Simulation summary

With LDA, we obtain for rocksalt lithium chloride a C33 of 76.4 GPa, a C44 of 28.2 GPa and a C66 of 28.2 GPa. In the lab, it shows a C44 of 24.95 GPa (single crystal, 295 K).
With vdW-DF-cx, we obtain for rock-salt PbSe (space group Fm-3m) a C33 of 142 GPa, a C44 of 16.4 GPa and a C66 of 16.4 GPa. Measurements on PbSe (Fm-3m) find a C44 of 15.9 GPa (300 K).
With r²SCAN+D4, we obtain for Nb4AlC3 (space group P63/mmc) a C33 of 367 GPa, a C44 of 171 GPa and a C66 of 159 GPa.
Calculations on AlB2-type chromium diboride with HSE06+D3 yield a C33 of 429 GPa, a C44 of 194 GPa and a C66 of 286 GPa. In experiments on it, the C33 is 343.3 GPa (single crystal, 300 K, rectangular parallelepiped resonance), the C44 is 143.1 GPa (single crystal, 300 K, rectangular parallelepiped resonance) and the C66 is 233.2 GPa (single crystal, 300 K, rectangular parallelepiped resonance).
Calculations on rock-salt YbS (space group Fm-3m) with PBE yield a C33 of 161 GPa, a C44 of 38.2 GPa and a C66 of 38.2 GPa.
With RPBE, we obtain for rock-salt YSb (space group Fm-3m) a C33 of 133 GPa, a C44 of 23.3 GPa and a C66 of 23.3 GPa.
Calculations on CsCl-type TmCd (space group Pm-3m) with B3LYP yield a C33 of 81.0 GPa, a C44 of 45.8 GPa and a C66 of 45.8 GPa.
Calculations on cubic barium difluoride with HSE06+D3 yield a C33 of 96.4 GPa, a C44 of 26.3 GPa and a C66 of 26.3 GPa. When it is measured, the C44 is 24.95 GPa (fluorite, single crystal, 295 K, adiabatic).
Calculations on dysprosium orthovanadate (space group I4_1/amd, tetragonal) with HSEsol yield a C33 of 353 GPa, a C44 of 51.6 GPa and a C66 of 18.3 GPa. In experiments on DyVO4 (I41/amd), the C66 is 15 GPa.
With r²SCANh, we obtain for sodium iodide (space group Fm-3m, cubic) a C33 of 35.2 GPa, a C44 of 8.1 GPa and a C66 of 8.1 GPa. In experiments on NaI (Fm-3m), the C44 is 7.34 GPa (rocksalt).
With B3LYP, we obtain for La2Zr2O7 (space group Fd-3m) a C33 of 277 GPa, a C44 of 90.8 GPa and a C66 of 90.8 GPa.
Calculations on hcp hafnium metal with revPBE+D3 yield a C33 of 210 GPa, a C44 of 56.4 GPa and a C66 of 60.4 GPa. Measurements on Hf (P63/mmc) find a C33 of 196.9 GPa (single crystal, 300 K), a C44 of 55.7 GPa (hcp, 298 K) and a C66 of 52 GPa (hcp, single crystal, 298 K, contains 4.1 mass% Zr).